Computed values

With r2SCAN meta-GGA, we obtain for the (311) surface of ceria (CeO2) in Fm-3m (9.8 Å film) an ionization potential (IP) of 5.5 eV. Experimentally, CeO2 (Fm-3m) has an ionisation energy of 7.6 eV (film, (100) face, photoelectron spectroscopy).
Calculations on a neutral vacancy on the Hg sublattice (next to 4 Se) in ordered Cd0.5Hg0.5Se0.75Te0.25 in P3m1 (32-atom cell) with HSE06 hybrid DFT yield a theoretical max. energy gap near EF of 0.657 eV and a theoretical gap between the highest occupied and lowest unoccupied levels of 0.000 eV.
With MACE-MPA-0 (machine-learned potential), we obtain for ordered Cu2HgSi0.5Ge0.5S2Se2 in P1 a ΔHf of -0.3 eV atom⁻¹.
Calculations on Nb replacing Zr in ZrVB4 in P6/mmm (1 in 4) with r2SCAN meta-GGA yield a R(589 nm) of 51.51 %, a n at 589 nm of 2.434, a k at 589 nm of 2.879, a n at 193 nm of 1.939 and a k at 193 nm of 1.892.
With BEEF-vdW, we obtain for a two-dimensional (2D) nanosheet of GaAlSe3 an electron affinity (EA) of 4.5 eV.
Calculations on a neutral Ti antisite on the Pb site (site 1 of 3) in Pb3Hf2TiO9 in P3m1 (30-atom cell) with r2SCAN meta-GGA yield a total spin moment per cell of 2.002 μ_B and a max. atomic spin moment ms of 1.402 μ_B.
With r2SCAN meta-GGA, we obtain for YCu2Ga2 in P4/nmm an a of 4.076 Å, a c-axis length of 10.10 Å, a D_calc of 7.033 g/cm³, a ⟨dNN⟩ of 2.547 Å and a minimum distance between any two atoms of 2.370 Å.
Calculations on Te replacing Sb (site 4 of 4) in Ga5Al2Sb7 in I-4m2 (1 in 14) with N12 (remark: doubtful: it includes the strain energy of another functional's geometry) yield a substitution energy E_sub of 0.3 eV.
With r2SCAN+D3(BJ), we obtain for a two-dimensional (2D) nanosheet of NbOBr2 in P-1 (2 layers) a theoretical VBM–CBM gap of 1.1 eV.
With HSE06 hybrid DFT, we obtain for Pt replacing Al in B2 PdAl in Pm-3m (1 in 16) (remark: doubtful) a substitution energy E_sub of 0.3 eV.
Calculations on the (11-20) InBiTe2 surface in R3m (13.1 Å film) with HSE06 hybrid DFT yield an ionization potential (IP) of 4.7 eV.
With optB88-vdW, we obtain for Fe5Ir7 in Cmmm (remark: not the ground state) a DOS near EF (about ±0.4 eV) of 1.237 states/eV per atom, a spin polarisation of the electronic states near the Fermi level of -2.87 % and a max. atomic spin moment ms of 2.402 μ_B.
Calculations on the (010) MgBeSe2 surface in Cm (3.8 Å film) with HSE06 hybrid DFT yield a surface energy σ of 0.3 J/m².
Calculations on NaMgCuF6 in P312 with mBEEF (remark: doubtful: it includes the strain energy of another functional's geometry) yield a ΔHf of -2.7 eV atom⁻¹.
With HSE06 hybrid DFT, we obtain for Na substituting for Ge in A15 V3Ge in Pm-3n (1 in 8) a DOS near EF (about ±0.4 eV) of 0.684 states/eV per atom.
With HISS, we obtain for a sheet of Cu2CrS4 in P-42m (1 layer) an electron affinity (EA) of 4.7 eV.
With HSE06 hybrid DFT, we obtain for N substituting for Se (site 5 of 7) in W3ReSSe7 in Pm (14.3% N) a total spin moment per cell of 0.133 μ_B and a max. atomic spin moment ms of 0.095 μ_B.
With WC, we obtain for the (110) Rh4Co5 surface in I4/mmm (10.8 Å film) (remark: doubtful: it includes the strain energy of another functional's geometry) a surface energy σ of 2.5 J/m².
With HSE12s, we obtain for a neutral Hf-on-Sn antisite (site 1 of 2) in a sheet of HfNbSn2S8 (36-atom cell) an E_vac − EF of 5.7 eV.
Calculations on Hg replacing In (11-fold site) in ScAuIn5 in P4/mmm (1 in 20) with r2SCAN+rVV10 (remark: doubtful) yield a substitution energy E_sub of -0.1 eV.
Calculations on a neutral Cu vacancy (4-fold site) in Sr2Cu3Se2O2 in I4/mmm (36-atom cell) with SG4 (remark: doubtful: a missing or small moment may come from starting with too little spin, or none) yield a DOS near EF (about ±0.4 eV) of 0.303 states/eV per atom.
Calculations on the (010) Ba3Ge4 surface in Immm (10.0 Å film) with DFT (PBEsol) yield a DOS near EF (about ±0.2 eV) of 0.560 states/eV per atom.
With HSE06 hybrid DFT, we obtain for Cd replacing Zn in ZnTe in F-43m (12.5% Cd) a theoretical max. energy gap near EF of 1.991 eV and a theoretical gap between the highest occupied and lowest unoccupied levels of 1.991 eV. Measurements on undoped ZnTe (F-43m) find a band gap of 2.26 eV.
Calculations on Sr substituting for Ca in CaAg2Sn in Pmmn (1 in 8) with DFT (PBEsol) yield a substitution energy E_sub of 0.2 eV.
With r2SCAN meta-GGA, we obtain for LiCuGa2Se4 in I-42m an a of 5.541 Å and a c-axis length of 11.62 Å.
Calculations on Bi substituting for Sb (site 1 of 3) in Al2AsSb in Cm (1 in 8) with r2SCAN meta-GGA yield a DOS near EF (about ±0.4 eV) of 0.281 states/eV per atom.
Calculations on the (10-10) ordered InP0.5Sb0.5 surface in P-3m1 (3.4 Å film) with PBEsol+D3(BJ) (remark: doubtful) yield a DOS near EF (about ±0.2 eV) of 0.416 states/eV per atom.
With MGGAC, we obtain for a two-dimensional (2D) nanosheet of WSTe in R3m (1 layer) (remark: doubtful) an ionization potential (IP) of 6.1 eV.
Calculations on the (10-10) Zr3Co2PtAl3 surface in P-62m (6.0 Å film) with DFT (PBEsol) yield an E_vac − EF of 3.6 eV.
With HSE06 hybrid DFT, we obtain for the (11-20) BaCdOS surface in P63mc (10.4 Å film) a theoretical VBM–CBM gap of 3.1 eV.
With r2SCAN meta-GGA, we obtain for Fe replacing Mn in BaMnRhP2 in I-4m2 (1 in 5) a DOS near EF (about ±0.4 eV) of 0.490 states/eV per atom.
With r2SCAN meta-GGA, we obtain for KBa2BiO5 in Immm a volume per atom of 19 Å3/atom.